C₇H₅N₃O₆ (space group P-1, No. 2) was studied in r2SCAN+rVV10, where its V/N equals 9.9 Å³ per atom. In experiments on C7H5N3O6 (P-1), the volume is 10.99 Å³/atom (293 K, diffraction). ordered Sr₀.₅Ca₀.₅Ga (space group Cmcm, No. 63) was studied in DFT-r2SCAN, where its V/N equals 29.0 Å³ per atom. TlRb₃O₃ (space group C2/m, No. 12) was studied in DFT-r2SCAN, where its V/N equals 22.7 Å³ per atom. Within DFT-r2SCAN, Ca6Cu2Al (space group Immm) is found to have a V/N of 29.3 Å³ per atom. Within DFT-r2SCAN, SnCoSb (space group F-43m, No. 216) is found to have a V/N of 19.7 Å³ per atom. Tm₂CaS₄ (space group Pnma, No. 62) was studied in DFT-r2SCAN, where its V/N equals 22.9 Å³ per atom. C₈H₈Br₂O₂ (space group P2₁/c, No. 14) was studied in r2SCAN+rVV10, where its V/N equals 11.4 Å³ per atom. Experimentally, it has a volume of 12.14 Å³/atom (298 K, diffraction). Within DFT-r2SCAN, Y5ZnSi2 (space group I4/mcm) is found to have a V/N of 25.0 Å³ per atom. Cr4Mn5 (space group I4/mmm) was studied in DFT-r2SCAN, where its V/N equals 14.3 Å³ per atom. SnCaF₆ (space group P312, No. 149) was studied in DFT-r2SCAN, where its V/N equals 15.2 Å³ per atom. VCdNaO₄ (space group Cmcm, No. 63) was studied in DFT-r2SCAN, where its V/N equals 13.6 Å³ per atom. In the lab, it shows a volume of 13.19 Å³/atom (diffraction). NiCs₂BrCl₆ (space group I4/mmm, No. 139) was studied in r2SCAN+U+rVV10, where its V/N equals 29.2 Å³ per atom.